{"compound": "ordered Sc0.5In0.5N", "space_group": "R-3m", "system": "+1% (0001) biaxial strain", "method": "PBE", "V/N [Å^3/atom]": 12}
{"compound": "ordered Si0.5Ge0.5", "space_group": "R-3m", "method": "GW (G0W0 from PBEsol)", "calculated Eg^dir [eV]": 1.567}
{"compound": "WCrO6", "space_group": "Pm", "method": "r²SCAN+rVV10", "average electron effective mass [m_e]": 1.65}
{"compound": "LiZnN", "space_group": "F-43m", "system": "+0.8% biaxial strain in the (110) plane", "method": "GW (G0W0 from PBE)", "calculated Eg^dir [eV]": 1.329, "experimental value": "unstrained LiZnN (F-43m): band gap = 1.91 eV (at an unstated temperature)"}
{"compound": "monoclinic CoSb2", "space_group": "P21/c", "system": "+1.2% uniaxial strain along [100]", "method": "PBEsol", "lattice parameter along the a axis [Å]": 6.516, "unit-cell parameter b [Å]": 6.310, "lattice parameter c [Å]": 6.488, "ρ [g cm⁻³]": 8.520, "nearest-neighbor distance averaged over all atoms [Å]": 2.505, "minimum first-shell distance around Co [Å]": 2.481, "experimental value": "CoSb2 (P21/c): a = 6.508, b = 6.388, c = 6.543 Å (powder, on the paper's own axes); unstrained CoSb2 (arsenopyrite, P21/c): density = 8.37 g/cm³ (298 K)"}
{"compound": "In6SbAs2P3", "space_group": "P31m", "system": "-1% biaxial strain in the (0001) plane", "method": "PBE", "calculated energy gap [eV]": 0.0}
{"compound": "GeBi2Sb2S7", "space_group": "P3m1", "method": "rVV10", "hole eff. mass (directional harmonic avg.) [m_e]": 0.395}
{"compound": "InAlO3", "space_group": "R3c", "system": "+1% (0001) biaxial strain", "method": "PBEsol", "strain-induced change in total energy [meV/atom]": 2.693, "average of the two in-plane principal stresses (tension taken as positive) [GPa]": 4.477}
{"compound": "VMn", "space_group": "Pm-3m", "method": "PBEsol", "V/N [Å^3/atom]": 11, "experimental value": "volume = 12.19 Å³/atom (diffraction)"}
{"compound": "ordered CdSe0.25Te0.75", "space_group": "P3m1", "system": "+2% biaxial strain in (0001), no Poisson relaxation", "method": "PBE", "calculated Eg^dir [eV]": 0.286}
{"compound": "C (carbon)", "system": "free-standing 2D crystal", "method": "HSE03", "remark": "doubtful", "vacuum work function [eV]": 4.3}
{"compound": "Li3SrAlTe4", "space_group": "P-43m", "system": "+1% biaxial strain in the (001) plane", "method": "PBE", "average electron effective mass [m_e]": 0.31}